At the r²SCAN level, the (001) surface of ScGa2AlO6 [C2/c] (7.7 Å film) shows a VBM depth below vacuum of 6.70 eV. At the LDA level, the (110) face of Ba-Cu-Bi compound BaCuBi [I4₁md, no. 109] (6.6-Å-thick slab) shows a VBM depth below vacuum of 3.28 eV. At the optB88-vdW level, the (110) face of palladium thallium chloride PdTl₂Cl₆ [Fm3̄m, no. 225] (13.7-Å-thick slab) shows a VBM depth below vacuum of 7.38 eV. At the PBEsol level, the (100) face of Zn₅S₄Se [I4̄m2, no. 119] (5.7-Å-thick slab) shows a VBM depth below vacuum of 5.79 eV. According to HSE06, the (001) face of dibarium silicide [Pnma, no. 62] (14.9-Å-thick slab) has a VBM depth below vacuum of 2.10 eV. At the PBEsol level, the (112̄0) face of HgZn₄SeTe₄ [R3m, no. 160] (6.4-Å-thick slab) shows a VBM depth below vacuum of 5.24 eV. According to HSE06, the (110) face of Al₂GeS [I4̄2d, no. 122] (7.9-Å-thick slab) has a VBM depth below vacuum of 5.32 eV. According to PBEsol, the (100) surface of KPdH [Cmcm] (8.2 Å film) has a VBM depth below vacuum of 3.17 eV. According to r²SCAN+rVV10, a sheet of Sn2SSe3 [Pmn21] (2 layers) (remark: doubtful) has a VBM depth below vacuum of 6.28 eV. At the r²SCAN level, a two-dimensional structure of CaSb₂F₁₂ shows a VBM depth below vacuum of 11.32 eV. According to PBEsol, the (11-20) surface of Ga5N2PAs2 [R3m] (7.3 Å film) has a VBM depth below vacuum of 5.16 eV. At the HSE06 level, the (112̄0) face of CdAlSbSe [R3m, no. 160] (15.2-Å-thick slab) shows a VBM depth below vacuum of 5.53 eV. According to r²SCAN, the (100) face of magnesium zinc oxide Mg₂ZnO₃ [Cmc2₁, no. 36] (4.9-Å-thick slab) has a VBM depth below vacuum of 5.33 eV. According to r²SCAN+rVV10, a two-dimensional structure of zirconium diselenide [P6₃mc, no. 186] (number of layers: 3) (remark: doubtful) has a VBM depth below vacuum of 6.00 eV. In experiments on ZrSe2 (P-3m1), the ionisation energy is 6.12 eV (single crystal, (001) face, photoemission). At the HISS level, the (112̄0) face of In₄N₃As [P3m1, no. 156] (3.7-Å-thick slab) shows a VBM depth below vacuum of 6.16 eV. According to LDA, a two-dimensional structure of Ga₂TeSe [P6₃mc, no. 186] (1-layer-thick film) (remark: doubtful) has a VBM depth below vacuum of 5.68 eV. According to LDA, a two-dimensional structure of CrPS₃Te [C2/m, no. 12] (1-layer-thick film) has a VBM depth below vacuum of 5.71 eV. At the HSEsol level, the (110) face of Ge₂Si₃ [C2/c, no. 15] (slab thickness 9.3 Å, H-passivated) shows a VBM depth below vacuum of 5.11 eV. According to N12-SX, a film with its surfaces parallel to the (112̄0) planes of barium hexafluorotitanate (~7 Å thick, outermost F replaced by Cl) has a VBM depth below vacuum of 8.91 eV. According to GAM, the (112̄0) face of TlMnAsI₆ [P312, no. 149] (14.6-Å-thick slab) has a VBM depth below vacuum of 5.64 eV. At the r²SCAN level, the (112̄0) face of lutetium copper oxide LuCuO₂ [R3̄m, no. 166] (6.8-Å-thick slab) shows a VBM depth below vacuum of 4.22 eV. At the LDA level, the (112̄0) face of indium tin telluride InSn₂Te₃ [P3̄m1, no. 164] (8.8-Å-thick slab) shows a VBM depth below vacuum of 4.69 eV. According to PBEsol, a film with its surfaces parallel to the (100) planes of palladium tetrafluoride (~12 Å thick, outermost F replaced by Cl) has a VBM depth below vacuum of 7.87 eV. At the HSE06 level, Sn_Cu⁰ in a sheet of copper tin bromide Cu₂SnBr₆ (36 atoms per supercell) shows a VBM depth below vacuum of 5.43 eV. According to HSE06, the (100) face of magnesium mercury selenide MgHg₄Se₅ [I4̄m2, no. 119] (6.5-Å-thick slab) has a VBM depth below vacuum of 5.75 eV. At the r²SCAN level, the (010) face of Al₃BNP₃ [Cm, no. 8] (7.0-Å-thick slab) shows a VBM depth below vacuum of 5.56 eV. At the HSEsol level, the (100) face of CdHg₄Se₃Te₂ [Imm2, no. 44] (8.9-Å-thick slab) shows a VBM depth below vacuum of 5.68 eV. According to r²SCAN, the (101) face of beryllium silver iodide BeAg₂I₄ [I4̄2m, no. 121] (11.2-Å-thick slab) has a VBM depth below vacuum of 6.32 eV. At the r²SCAN level, the (010) face of beryllium mercury sulfide BeHgS₂ [Pmn2₁, no. 31] (22.9-Å-thick slab) shows a VBM depth below vacuum of 5.66 eV. According to LDA, a sheet of α-SnO [P4/nmm] (2 layers) has a VBM depth below vacuum of 4.77 eV. Experiment gives SnO (P4/nmm) an ionisation energy of 4.65 eV (film, p-type, measured in air, photoelectron spectroscopy in air). At the AM05 level, the (010) face of In₄GaP₄As [Imm2, no. 44] (8.2-Å-thick slab) shows a VBM depth below vacuum of 4.98 eV. At the HSE06 level, the (100) face of KGeNO [Pca2₁, no. 29] (8.6-Å-thick slab) shows a VBM depth below vacuum of 5.40 eV.